Q: What does LDA give for In<sub>2</sub>Ga<sub>2</sub>PAs<sub>3</sub> (space group P3m1, trigonal) (uniaxial strain ε = +3.6% along [0001])?
A: The volume is 25 Å³ per atom.

Task: estimate the rev-vdW-DF2 result for NaCuC<sub>2</sub> (space group P4/mmm, tetragonal) (uniaxial strain ε = +1% along [100]).
Answer: volume 17 Å³ per atom

Q: What does LDA give for MgCd<sub>2</sub>S<sub>3</sub> (space group Immm, orthorhombic)?
A: The volume is 19 Å³ per atom.

Task: estimate the LC-ωPBE result for BaAu<sub>2</sub>PbTe<sub>4</sub> (space group I222, orthorhombic) (remark: doubtful: the cell isn't fully relaxed).
Answer: volume 35 Å³ per atom

Q: What does GGA-PBEsol give for Mg<sub>6</sub>IrCu<sub>2</sub> (space group P-3m1, trigonal)?
A: The volume is 17 Å³ per atom.

Task: estimate the PET-OMAD-S+D3(BJ) (machine-learned potential) result for the indium gallium aluminum antimonide InGaAl2Sb4 (space group #115) (at 3 GPa).
Answer: volume 28 Å³ per atom

Q: What does LDA give for ScAl<sub>4</sub>P<sub>5</sub> (space group I-4, tetragonal)?
A: The volume is 21 Å³ per atom.

Q: What does HSE06 give for Al<sub>8</sub>P<sub>4</sub>As<sub>3</sub>Sb (space group P3m1, trigonal) (uniaxial strain ε = -1.5% along [11-20])?
A: The volume is 22 Å³ per atom.

Task: estimate the HSE06 result for In3GaP3As (space group Cm).
Answer: volume 25 Å³ per atom

Q: What does MS-PBEl give for CoNiGe<sub>2</sub>Si<sub>2</sub> (space group R-3m, rhombohedral)?
A: The volume is 14 Å³ per atom.

Task: estimate the SevenNet-l3i5 (machine-learned potential) result for KCuTe (space group Cmcm) (remark: doubtful: it relaxed to a cell whose proportions differ from the given one's by over 8%).
Answer: volume 40 Å³ per atom
When KCuTe (P63/mmc) is measured, the volume is 28.57 Å³/atom (diffraction).

Q: What does optB86b-vdW give for magnesium cyanamide (space group R-3m, rhombohedral) (biaxially strained by +1% in the (11-20) plane)?
A: The volume is 11 Å³ per atom.

Q: What does r2SCAN+D3(BJ)-ATM+SOC give for Zn<sub>5</sub>CdTe<sub>6</sub> (space group P31m, trigonal)?
A: The volume is 29 Å³ per atom.

Q: What does LDA give for Sc<sub>2</sub>TiAl (space group Fm-3m, cubic)?
A: The volume is 19 Å³ per atom.

Q: What does r²SCAN give for Y<sub>6</sub>InBiO<sub>2</sub> (space group Fm-3m, cubic)?
A: The volume is 22 Å³ per atom.

Task: estimate the BLYP result for GaAl<sub>3</sub> (space group C2/m, monoclinic).
Answer: volume 18 Å³ per atom